{"compound": "ZrTaSi2", "space_group": "#11", "method": "DFT-PBE", "remark": "doubtful: it includes the strain energy of another functional's geometry", "enthalpy of formation [eV/atom]": -0.66}
{"compound": "W2Nb3", "space_group": "#69", "method": "MACE-MPA-0 (machine-learned potential)", "volume per atom [Å^3/atom]": 17.3}
{"compound": "SeO2 (selenious anhydride)", "space_group": "#26", "system": "+2% (001) biaxial strain, out-of-plane dimension fixed", "method": "HSE06@PBE", "remark": "doubtful: the step to a band edge, which was taken from another method's bands, may not hold here", "theoretical electronic band gap [eV]": 4.82}
{"compound": "PtPdNi2Ge4", "space_group": "#6", "system": "biaxially strained by +2.25% in the (001) plane", "method": "DFT-PBEsol", "volume per atom [Å^3/atom]": 14.9}
{"compound": "MgZnSi2O6", "space_group": "R3", "system": "+1.5% biaxial strain in the (10-10) plane", "method": "DFT-PBEsol", "c lattice constant [angstrom]": 13.90, "mass per unit volume [g cm⁻³]": 4.397, "average nearest-neighbor distance ⟨d_NN⟩ [angstrom]": 1.825, "minimum distance from O to its nearest neighbors [angstrom]": 1.766, "largest O–ligand distance in the first coordination shell [angstrom]": 2.035, "lattice strain perpendicular to the (10-10) planes [%]": -0.818}
{"compound": "Fe13Ni3", "space_group": "#123", "method": "PET-OMat-S (machine-learned potential)", "volume per atom [Å^3/atom]": 11.5}
{"compound": "Ta4VC5", "space_group": "#139", "system": "ε = +3% along [100], all other strain components zero", "method": "PET-OMAD-S (machine-learned potential)", "energy relative to the unstrained structure [meV per atom]": 14.37, "uniaxial stress (tension positive) [GPa]": 14.24}
{"compound": "2H-gallium monoarsenide", "system": "under an applied pressure of 1 GPa", "method": "DFT-PBE", "lattice parameter a [angstrom]": 4.045, "c lattice constant [angstrom]": 6.664, "mass per unit volume [g cm⁻³]": 5.087, "average nearest-neighbor distance ⟨d_NN⟩ [angstrom]": 2.482, "minimum distance from Ga to its nearest neighbors [angstrom]": 2.482, "largest Ga–ligand distance in the first coordination shell [angstrom]": 2.493, "measured": "GaAs (F-43m) at ambient pressure: density = 5.3161 g/cm³ (298 K, given as specific gravity); GaAs (P63mc) at ambient pressure: a = 3.989, c = 6.564 Å (powder)"}
{"compound": "MgZnSn2H6", "space_group": "#38", "method": "rev-vdW-DF2", "volume per atom [Å^3/atom]": 18.1}
{"compound": "Hf4ZrC2N3", "space_group": "#44", "system": "biaxially strained by -3% in the (001) plane", "method": "PET-OMat-S (machine-learned potential)", "energy relative to the unstrained structure [meV per atom]": 36.81, "average in-plane stress (tensile positive) [GPa]": -17.13}
{"compound": "AlB3N4", "space_group": "Pmm2", "method": "DFT (LDA)", "enthalpy of formation [eV/atom]": -1.15}
{"compound": "Li2AgPb", "space_group": "#216", "method": "PET-MAD-S 1.6 (machine-learned potential)", "volume per atom [Å^3/atom]": 18.9, "measured": "volume = 18.61 Å³/atom (diffraction)"}
{"compound": "lonsdaleite elemental silicon", "method": "GFN1-xTB (tight binding)", "G_VRH [GPa]": 44.78, "aggregate Young's modulus Y (VRH) [GPa]": 113.8, "stiffness matrix element C11 [GPa]": 150.7, "stiffness matrix element C12 [GPa]": 53.46, "stiffness matrix element C13 [GPa]": 41.77, "stiffness matrix element C33 [GPa]": 171.1, "measured": "Si (Fd-3m): shear modulus = 65 GPa (single crystal, approximate), Young's modulus = 160 GPa (roughly)"}
{"compound": "GeSi5N8", "space_group": "#6", "system": "[100] axis strained uniaxially by -1%", "method": "DFT-PBE", "largest N–ligand distance in the first coordination shell [angstrom]": 1.842, "⟨ε_⊥⟩ [%]": 0.271}
{"compound": "Ca2ScNbO6", "space_group": "#87", "method": "revPBE", "remark": "doubtful", "harmonic average of the effective mass of holes over crystal directions [m_0]": 0.838}
{"compound": "Ti3NiSi4", "space_group": "Pm", "system": "+0.75% biaxial strain in the (001) plane", "method": "PET-MAD-S 1.6 (machine-learned potential)", "energy relative to the unstrained structure [meV per atom]": 1.129, "average in-plane stress (tensile positive) [GPa]": 1.618}